Computed values

As measured, BaS3 (P-421m) has a band gap of 2.6 eV (film, 295 K, optical transmission). Within r²SCAN, BaS3 [P-421m] is found to have a computed energy band gap of 1.77 eV.
orthorhombic Sr7In3O2 [#65] was studied in PBEsol, where its density ρ equals 4.96 g/cc, its energy above the convex hull of competing phases equals 0 meV/atom and its Fermi-level density of states equals 0.43 per eV per atom.